First-principles data

At the HSE level, Ca<sub>2</sub>GeS<sub>4</sub> [P2<sub>1</sub>/m] (+2.4% [001] uniaxial strain) shows a calculated lowest direct bandgap of 3.410 eV, an E(ε) − E(0) of 2.821 meV atom⁻¹ and a tension-positive uniaxial stress of 1.580 GPa.
According to r²SCAN, Cd<sub>2</sub>MgSe<sub>2</sub>Te [P3m1] has a calculated lowest direct bandgap of 1.213 eV.
According to HSE, Hf<sub>4</sub>Te<sub>3</sub>SeH<sub>4</sub>I<sub>4</sub> [R3m] has a calculated lowest direct bandgap of 2.632 eV.
At the DFT-LDA level, C30H18 [C2/c] (at 8 GPa) shows a calculated lowest direct bandgap of 0.791 eV.
According to r2SCANh, Y2ZnSnO6 [C2/m] (on the lattice of Y2ZnPtO6) has a calculated lowest direct bandgap of 4.523 eV.
According to HSE, a sheet of WMo2S6 (+1.5% biaxial strain in its plane) has a calculated lowest direct bandgap of 1.801 eV, an orientationally averaged effective hole mass (harmonic average) of 3.232 mₑ, an E(ε) − E(0) of 7.522 meV atom⁻¹ and a mean in-plane 2D stress (positive = tensile) of 2.705 N/m.
According to GW (G0W0 from PBE), KHgF<sub>3</sub> [Pm-3m] has a calculated lowest direct bandgap of 5.264 eV.
At the mBJ level, Bi2RuTiO6 [R-3m] shows a calculated lowest direct bandgap of 0.349 eV.
At the mBEEF level, ZnZrF6 [R-3m] (on the lattice of CdZrF6) shows a calculated lowest direct bandgap of 6.583 eV.
According to GGA-PBEsol, NaO<sub>2</sub>Br [C2/c] has a calculated lowest direct bandgap of 1.490 eV.
At the HSE level, Li2CaMgI6 [R3] shows a calculated lowest direct bandgap of 4.482 eV and an orientationally averaged effective hole mass (harmonic average) of 0.729 mₑ.
According to HSE12, Rb<sub>2</sub>KCu<sub>3</sub>As<sub>2</sub> [R-3m] has a calculated lowest direct bandgap of 2.330 eV and a median ħω of optical transitions of 4.525 eV.
Experimentally, unstrained MgGeO3 (Pbca) has an optical gap of 5.68 eV (polycrystal, 295 K, diffuse reflectance). At the HSE level, MgGeO3 [Pbca] (-0.75% biaxial strain in the (001) plane) shows a calculated lowest direct bandgap of 5.074 eV, an orientationally averaged effective hole mass (harmonic average) of 6.368 mₑ, an E(ε) − E(0) of 0.883 meV atom⁻¹ and a mean in-plane stress σ<sub>∥</sub> (positive = tensile) of -1.685 GPa.
According to HSE, BaSrGeS<sub>4</sub> [P2<sub>1</sub>/m] (-1.6% [100] uniaxial strain) has a calculated lowest direct bandgap of 3.762 eV, an E(ε) − E(0) of 0.924 meV atom⁻¹ and a tension-positive uniaxial stress of -0.631 GPa.
At the DD-r2SCANH level, Bi<sub>2</sub>Ge<sub>2</sub>O<sub>7</sub> [Fd-3m] (-1.2% [001] uniaxial strain) shows a calculated lowest direct bandgap of 4.845 eV.
According to HSE, K<sub>2</sub>CuCoH<sub>6</sub> [P-3m1] has a calculated lowest direct bandgap of 2.741 eV, a Hill shear modulus of 15.22 GPa, a Hill-averaged Young's modulus of 38.54 GPa, an elastic constant C<sub>11</sub> of 45.83 GPa, an elastic constant C<sub>12</sub> of 13.95 GPa and an elastic constant C<sub>13</sub> of 0.58 GPa.
At the DFT-LDA level, C<sub>34</sub>H<sub>54</sub>Te<sub>2</sub> [P-1] shows a calculated lowest direct bandgap of 2.083 eV.
At the GGA-PBEsol level, Ag<sub>2</sub>CdHfSSe<sub>3</sub> [Amm2] shows a calculated lowest direct bandgap of 0.844 eV.
At the r²SCAN level, ZrSnS<sub>2</sub>Se<sub>2</sub> [Cm] shows a calculated lowest direct bandgap of 0.264 eV.
According to BEEF-vdW, Sn2SBr2 [R-3m] has a calculated lowest direct bandgap of 1.153 eV.
At the WC level, PbPdSe<sub>2</sub>O<sub>6</sub> [C2/c] shows a calculated lowest direct bandgap of 1.758 eV.
According to mTASK, Au<sub>2</sub>ZnSiSe<sub>4</sub> [Pmn2<sub>1</sub>] (-3% [001] uniaxial strain) has a calculated lowest direct bandgap of 2.018 eV.
In the lab, unstrained SiC (cubic, F-43m) shows a smallest direct gap of 6.0 eV (300 K). According to GGA-PBEsol, 87R-SiC (-1.5% [1-100] uniaxial strain) has a calculated lowest direct bandgap of 2.951 eV.
At the DFT-LDA level, Ge<sub>2</sub>HfSiO<sub>8</sub> [Pmmm] (lattice fixed to that of Ge<sub>2</sub>TiSiO<sub>8</sub>) shows a calculated lowest direct bandgap of 1.826 eV.
According to HSE, Cs<sub>2</sub>GeF<sub>6</sub> [Fm-3m] has a calculated lowest direct bandgap of 8.751 eV.
At the DFT-LDA level, K2AgLaCl6 [Fm-3m] shows a calculated lowest direct bandgap of 3.448 eV.
At the HLE17 level, SbNO [I2<sub>1</sub>2<sub>1</sub>2<sub>1</sub>] (-1.5% [001] uniaxial strain) shows a calculated lowest direct bandgap of 2.040 eV.
At the PBE0@PBE level, AgBiF<sub>4</sub> [Pmn2<sub>1</sub>] shows a calculated lowest direct bandgap of 4.944 eV.
Experiment gives ZrO2 (tetragonal, P42/nmc) a smallest direct gap of 5.87 eV (film, nanostructure, 5 nm layers in Al2O3 nanolaminate, Al2O3 absorption subtracted, optical transmission and reflection). According to HSE, ZrO<sub>2</sub> [P4<sub>2</sub>/nmc] (+0.75% shear, axes [001] and [110]) has a calculated lowest direct bandgap of 5.833 eV, an E(ε) − E(0) of 0.059 meV atom⁻¹ and a tangential stress of 0.226 GPa.
According to rSCAN, Y6ScInN8 [P2/m] (-1% biaxial strain in the (100) plane) has a calculated lowest direct bandgap of 0.869 eV.
According to HSE06+D3(BJ), C2H6N4Se2 [P21/c] (+1% biaxial strain in the (001) plane) has a calculated lowest direct bandgap of 2.111 eV, an orientationally averaged effective hole mass (harmonic average) of 1.273 mₑ, an E(ε) − E(0) of 0.209 meV atom⁻¹ and a mean in-plane stress σ<sub>∥</sub> (positive = tensile) of 0.277 GPa.
According to HSEsol, In<sub>5</sub>AlP<sub>4</sub>As<sub>2</sub> [P3m1] (+3% equibiaxial strain in (11-20)) has a calculated lowest direct bandgap of 0.441 eV.